First-principles data

CsZnP (No. 194) / PET-OMAD-S (machine-learned potential) / bulk modulus 37 GPa
CrIrNi (No. 11) / MACE-MPA-0 (machine-learned potential) / bulk modulus 240 GPa
HfZrB₄ (No. 191), 1 + 1 superlattice / DFT-r2SCAN / bulk modulus 250 GPa
BaSrAu₂As₂ (No. 187), 2 + 2 superlattice / DFT-PBEsol / bulk modulus 62 GPa
Rb2SrCaP2 (P-4m2) / DFT-PBEsol / bulk modulus 23 GPa
Zr₈FeNiCo₂ (No. 90), 2 + 2 superlattice / MACE-MPA-0 (machine-learned potential) / bulk modulus 119 GPa
PdTe2 (P-3m1) / rVV10 / bulk modulus 56 GPa [observed: bulk modulus 62.9 GPa (trigonal layered CdI2-type, powder, 300 K, high-pressure XRD)]
Y2CdAg (Fm-3m) / PET-OMAD-S (machine-learned potential) / bulk modulus 63 GPa
CdHgAs4 (F222) / PET-OMAD-S (machine-learned potential) / bulk modulus 40 GPa
YScN₂ (No. 123), 3 + 3 superlattice / DFT-PBEsol / bulk modulus 184 GPa
rock-salt InP (Fm-3m) / MACE-MPA-0 (machine-learned potential) / bulk modulus 81 GPa [observed: bulk modulus 130 GPa (NaCl, high-pressure phase, extrapolated to zero pressure, ADXD)]
Ag₄Si₂TeSSe₄ (No. 8), 1 + 1 superlattice / SevenNet-0+D3(BJ) (machine-learned potential) / bulk modulus 40 GPa
TaNbS₄ (No. 160), 1 + 1 superlattice / DFT (LDA) / bulk modulus 59 GPa
RhAuCd2In2 (P4/mmm), 2 + 2 superlattice / DFT-PBEsol / bulk modulus 87 GPa
SrCaGe₂O₆ (No. 51), 2 + 2 superlattice / rigid-ion Morse (force field) / bulk modulus 207 GPa
Ni₆CuAu (No. 13), 2 + 2 superlattice / MACE-MPA-0 (machine-learned potential) / bulk modulus 175 GPa